| formula | symmetry | case | functional | remark | result | measured |
|---|---|---|---|---|---|---|
| SbSeTe | P-1, no. 2 | - | optB86b-vdW | - | atomic volume 29.9 Å3/atom | - |
| RuCu3Al2 | Cmmm | on the lattice of NiCu3Al2 | PBEsol | - | average DOS within approximately ±0.2 eV of the Fermi level 0.445 states/eV per atom | - |
| CuVO3 (copper vanadium oxide) | Cmcm, no. 63 | - | PBEsol+DMFT | - | maximum dynamically screened moment of a d shell in the paramagnetic state 0.685 μ_B; highest instantaneous on-site magnetic moment of the d electrons 1.669 μ_B; effective mass enhancement 1.274 | - |
| TiMo3S6Te2 | P3m1 | - | rVV10 | - | lowest zone-centre optic mode frequency (negative when imaginary) 15.92 cm^-1 | - |
| AuGaTe2 (gold gallium telluride) | P3m1, no. 156 | - | r²SCAN+rVV10 | - | atomic volume 28.6 Å3/atom | - |
| Cs3FH2 | Immm, no. 71 | under biaxial strain of +0.75% in the (001) plane | r2SCAN | - | atomic volume 30.5 Å3/atom | - |
| β-Al2TiO5 | Cmcm | -0.75% biaxial strain in the (100) plane | HSE06 | - | calculated electronic band gap 4.72 eV | - |
| ZrMoSe4 (zirconium molybdenum selenide) | Pmmn, no. 59 | - | r2SCAN | doubtful: it includes the strain energy of another functional's geometry | E_form -0.96 eV per atom | - |
| NbV4Ge | Cmmm | - | BLYP | - | average DOS within approximately ±0.4 eV of the Fermi level 1.028 states/eV per atom | - |
| Ag2CdGeSe2S2 | P1 | - | r2SCAN | - | calculated electronic band gap 0.93 eV | - |
| SnWS4 (tin tungsten sulfide) | P1, no. 1 | - | BEEF-vdW | doubtful: it relaxed to a cell whose proportions differ from the given one's by over 8% | average DOS within approximately ±0.4 eV of the Fermi level 0.393 states/eV per atom | - |
| Ru-Cu-Ni compound Ru2CuNi | Pmm2, no. 25 | - | MACE-MPA-0 (machine-learned potential) | - | modulus of rigidity (Hill average) 97.20 GPa; isotropic Young's modulus in the Voigt–Reuss–Hill (VRH) scheme 253.0 GPa; Poisson's ratio from the Hill-averaged bulk and shear moduli 0.301; polycrystalline P-wave velocity 5.702 km/s; transverse wave speed cT in a polycrystalline solid 3.041 km/s; Debye temperature from elastic constants 432.2 K | - |
| AlGa3S4Se4Sr2 | Pm, no. 6 | - | r²SCAN+D4 | - | E_form -1.40 eV per atom | - |
| Mg-Ir-In compound MgIr2In | P4/mmm, no. 123 | - | PET-OMat-S (machine-learned potential) | without LO-TO splitting | highest phonon wavenumber at q = 0 (without LO–TO splitting) 290 cm^-1 | - |
| N2SiTi3 | P6_3/mmc, no. 194 | - | MS-PBEl | - | average DOS within approximately ±0.4 eV of the Fermi level 0.375 states/eV per atom | - |
| Cu2ZrCl6 (copper zirconium chloride) | R-3, no. 148 | - | revPBE0 | - | calculated electronic band gap 3.80 eV | - |
| α-SnS | Pnma | -2.25% biaxial strain in the (001) plane | r2SCAN | - | atomic volume 25.2 Å3/atom | unstrained SnS (Pnma): volume 24.19 Å³/atom (diffraction) |
| HgSe | Pmmn | - | PBEsol | - | lowest zone-centre optic mode frequency (negative when imaginary) 16.71 cm^-1 | - |
| CaF2 (calcium fluoride) | Fm-3m, no. 225 | - | mBEEF | - | atomic volume 14.0 Å3/atom | volume 13.58 Å³/atom (diffraction) |
| NaLi2Sb (sodium lithium antimonide) | R3m, no. 160 | - | SG4 | without LO-TO splitting | highest phonon wavenumber at q = 0 (without LO–TO splitting) 398 cm^-1 | - |
| 4H-SiC | P63mc | -1.5% biaxial strain in the (10-10) plane | r2SCAN | - | E_strain 8.704 meV/atom; average in-plane stress (tensile positive) -9.123 GPa | - |
| Sb2Se3 | C2/m, no. 12 | - | rVV10 | - | atomic volume 28.2 Å3/atom | Sb2Se3 (Pnma): volume 26.92 Å³/atom (diffraction) |
| LiBiF6 (lithium bismuth fluoride) | P312, no. 149 | - | HISS | - | calculated Eg (direct) 6.651 eV | - |
| W-Cu-In compound WCu2In | P4/mmm, no. 123 | same cell size and shape as WIr2In | HSE06 | - | average DOS within approximately ±0.2 eV of the Fermi level 0.285 states/eV per atom; mean carrier speed at the Fermi energy 7.315 10⁵ m/s | - |